First-principles data

crystal & symmetry & system & functional & remark & highest optical phonon frequency at Γ [1/cm] & expt. \\
\hline
AgI & Cmme & - & rVV10 & without LO-TO splitting & 196 & AgI (P63mc): highest zone-centre phonon = 112 cm⁻¹ (nanostructure, Raman scattering) \\
ZrHf2N & Cmmm & - & GGA-PBEsol & without LO-TO splitting & 633 & - \\
Co4Ir & R-3m & - & GGA-PBEsol & without LO-TO splitting & 282 & - \\
CdGeP2 chalcopyrite & - & +1% (001) biaxial strain & r2SCAN meta-GGA & without LO-TO splitting & 379 & - \\